DFT results

[RPBE] FeCo2NiB2 [Cm], +3.6% shear strain between [010] and [100]: magnetization M = 0.65 Bohr magnetons per atom
[DFT-PBEsol] MnRb2Te2 [Ibam], P = 8 GPa: magnetization M = 1.00 Bohr magnetons per atom
[DFT-r2SCAN] V5BO9 [Cmc21]: magnetization M = 0.67 Bohr magnetons per atom
[DFT-r2SCAN] MnAl [Pm-3m]: magnetization M = 1.66 Bohr magnetons per atom
[PBE+U] Mn2Fe3O8 [Cmce]: magnetization M = 0.61 Bohr magnetons per atom
[DFT-PBEsol] Ni4Fe3Mn3 [P4/mmm], uniaxial strain ∥ [110]: +3.6%, transverse dimensions constant (remark: doubtful): magnetization M = 1.01 Bohr magnetons per atom
[DFT-PBEsol] TiMo2HfO8 [P2/m], uniaxial strain ∥ [001]: +1.5%, transverse dimensions constant: magnetization M = 0.33 Bohr magnetons per atom
[DFT-PBEsol] PtNiCu3 [R3m], +3% biaxial strain in the (0001) plane: magnetization M = 0.08 Bohr magnetons per atom
[revPBE] NiFeO2 [C2/m], (100) biaxial strain, ε = +2%: magnetization M = 0.00 Bohr magnetons per atom
[DFT-r2SCAN] WCoGe [P-62m], spins alternating (0001) planes: magnetization M = 0.00 Bohr magnetons per atom
[DFT-PBE] Fe [I4/mmm], uniaxial strain ∥ [001]: +2.4%, transverse dimensions constant: magnetization M = 0.00 Bohr magnetons per atom; vs observed: Fe (bct, I4/mmm): saturation moment per atom 2.2 μB (40 K, 0.8 nm film on MgO(001), Au capped, polarised neutron reflection)
[DFT-PBEsol] MnSrSi [P4/nmm]: magnetization M = 0.67 Bohr magnetons per atom
[DFT-PBE] Mn2ZnSe4 [Fd-3m]: magnetization M = 1.13 Bohr magnetons per atom
[DFT-HSE06] TaNb2VSe8 [Cmmm]: magnetization M = 0.23 Bohr magnetons per atom
[BLYP] MnIr [Pm-3m], keeping the IrAl lattice: magnetization M = 1.96 Bohr magnetons per atom
[DFT-PBE] Ni4LaB4 [P4_2/n]: magnetization M = 0.00 Bohr magnetons per atom
[DFT-r2SCAN] RuNa2O3 [C2/m]: magnetization M = 0.33 Bohr magnetons per atom
[DFT (LDA)] MnSb [P6_3/mmc], P = 7.5 GPa (remark: doubtful): magnetization M = 0.99 Bohr magnetons per atom; vs observed: MnSb (P63/mmc) at ambient pressure: net moment 1.8 μB/atom
[DFT-PBEsol] NbZrMoHfO8 [P2]: magnetization M = 0.24 Bohr magnetons per atom
[DFT-PBE] FePtNi4 [P3m1], +1% biaxial strain in the (0001) plane: magnetization M = 0.92 Bohr magnetons per atom
[DFT-PBE] NiKP3O9 [R3], (11-20) biaxial strain, ε = +0.75%: magnetization M = 0.14 Bohr magnetons per atom
[DFT-PBEsol] Mn2PCl [P3m1], FM ordering: magnetization M = 1.50 Bohr magnetons per atom
[PBE+U] Fe2S2O9 [Fdd2]: magnetization M = 0.00 Bohr magnetons per atom
[PBE0] KNaFeF4 [I4mm], at 9 GPa: magnetization M = 0.00 Bohr magnetons per atom
[DFT-PBE] CrTi6C4Al [P-6m2]: magnetization M = 0.18 Bohr magnetons per atom
[DFT-PBE] VSnTiSe6 [P3m1]: magnetization M = 0.12 Bohr magnetons per atom
[DFT-PBEsol] monoclinic Cr3Se4: magnetization M = 1.42 Bohr magnetons per atom
[PBE+U] AgCr7O12 [Im-3]: magnetization M = 0.95 Bohr magnetons per atom
[DFT-r2SCAN] VWSSe3 [P3m1]: magnetization M = 0.16 Bohr magnetons per atom
[AM05] Ni6FeMn [P4/mmm]: magnetization M = 1.20 Bohr magnetons per atom
[DFT-PBEsol] Cr2CaSrO5 [Pmmm] (remark: not the ground state): magnetization M = 0.53 Bohr magnetons per atom
[DFT-PBEsol] FeZn2O6, nanosheet (remark: doubtful): magnetization M = 0.00 Bohr magnetons per atom